Calculated properties

Compound  Symmetry  Theory  Remark  Result  expt.
aluminum antimonide (AlSb)  Cm  r2SCAN+rVV10  -  volume per atom 30 Å3/atom  AlSb (F-43m): volume 28.86 Å³/atom (diffraction)
tetragonal platinum(II) oxide(101) surface  -  r2SCAN meta-GGA  -  WF 5.6 eV  -
CaPr<sub>3</sub>Zn<sub>2</sub>  P4/mmm  r2SCAN meta-GGA  4f moments left out  largest atomic magnetic moment 0.22 μ_B; spontaneous magnetization 0.00 T; absolute value of the spin polarization at E<sub>F</sub> 0.00 %; energy gain of the FM state over the most stable alternative spin configuration -12 meV per magnetic atom  -
Ga<sub>2</sub>Ir  Fm-3m  r2SCAN+rVV10, from the Fermi surface  -  average plasma frequency 7.74 eV  -